compound  space group  case  method  mean atomic volume [Å³/atom]  experimental value
Ba2Ag4InSi3 (barium silver indium silicide)  P-4m2  -  PET-OMAD-S (machine-learned potential)  22  -
Pb3ZrTiSnO9  Cm  -1% biaxial strain in the (010) plane  PBEsol  13  -
BaHTeI  P63mc  -  PBEsol  36  -
CaZn5As4 (calcium zinc arsenide)  P-3m1  -  BLYP  21  -
Ba2LaRuO6 (barium lanthanum ruthenium oxide)  R-3  +1% uniaxial strain along [0001]  MACE-MPA-0+D3(BJ) (machine-learned potential)  16  unstrained Ba2LaRuO6 (P-1): volume = 15.59 Å³/atom (diffraction)
thiourea  P4/nmm  -  rev-vdW-DF2  11  -
In2B2PAs3  Cm  -  PBEsol  19  -
In2CuTiS4 (indium copper titanium sulfide)  Amm2  -  LDA  22  -
In4N3P  Cm  +0.8% biaxial strain in the (001) plane  PBEsol  18  -
K3Li2Nb5O15  P4/mbm  +3% biaxial strain in the (110) plane  PBEsol  13  -
Sr3Ga3Ge2TaO14  P321  +1% biaxial strain in the (0001) plane  PBEsol  14  -
Pt-Ag compound PtAg7  Fm-3m  -  r2SCAN  17  -